First-principles data

When Li3Pa7P6S10 (P1) is calculated with r²SCAN+rVV10, the volume is 22.2 Å^3/atom. When K6PdTe2 (P-62m) is calculated with r²SCAN+rVV10, the volume is 37.7 Å^3/atom. When AgLuTe₂ (#166) is calculated with r²SCAN+rVV10, the volume is 27.9 Å^3/atom. We ran r²SCAN+rVV10 on CsGeF3 (R3m) and found that its volume is 20.3 Å^3/atom. We ran r2SCAN meta-GGA on rubidium tetrafluoroaluminate (RbAlF₄) (#38) and found that its volume is 14.8 Å^3/atom. As measured, RbAlF4 (P4/mbm) has a volume of 13.74 Å³/atom (diffraction). When ilmenite sodium antimonate is calculated with r2SCAN meta-GGA, the volume is 13.0 Å^3/atom. In experiments on NaSbO3 (R-3), the volume is 12.92 Å³/atom (diffraction). When BeSi2P2 (I41/amd) is calculated with r2SCAN meta-GGA, the volume is 17.4 Å^3/atom. When Rh₂Si₂Th (#139) is calculated with r2SCAN meta-GGA, the volume is 17.1 Å^3/atom. We ran r2SCAN meta-GGA on Li₂PtSn (#131) and found that its volume is 15.8 Å^3/atom. When HNi₄ScSn (#216) is calculated with r2SCAN meta-GGA, the volume is 12.1 Å^3/atom. When KPb₂SbTe₄ (#194) is calculated with r²SCAN+rVV10, the volume is 35.0 Å^3/atom. We ran r2SCAN meta-GGA on Au₃Bi₂Hg (#166) and found that its volume is 22.3 Å^3/atom. We ran HSE06 hybrid DFT on Ga2SbP (I-42d) and found that its volume is 24.2 Å^3/atom. We ran r²SCAN+rVV10 on BHfO (#164) and found that its volume is 11.8 Å^3/atom. When Rb2TlH3S3 (Cm) is calculated with HSE06 hybrid DFT, the volume is 26.5 Å^3/atom. We ran r²SCAN+D4 on SbCl (P21/m) and found that its volume is 32.0 Å^3/atom.